Ir7Ga (Fm-3m) / rMS-RPBEl / formation energy -0.08 eV/atom
ordered Zn0.5Cd0.5Te (P-4m2, no. 115), +3% uniaxial strain along [110] / DFT-PBEsol / hole mass (harmonic mean over directions) 0.154 m_e / energy relative to the unstrained cell 2.758 meV/atom / uniaxial stress, positive in tension 1.023 GPa
ZnP2 (R3m, no. 160), -0.5% biaxial strain in the (11-20) plane / BEEF-vdW / theoretical band gap 0.00 eV; vs experimental value: unstrained ZnP2 (P41212): band gap = 2.14 eV (300 K, indirect absorption edge)
UPt4B (P6/mmm, no. 191), +1.5% biaxial strain in the (11-20) plane, other dimensions held / rMS-RPBEl (remark: doubtful: the cells may be in different spin or electronic states, so their differences needn't come from the stated change) / net magnetic moment 0.37 μB/atom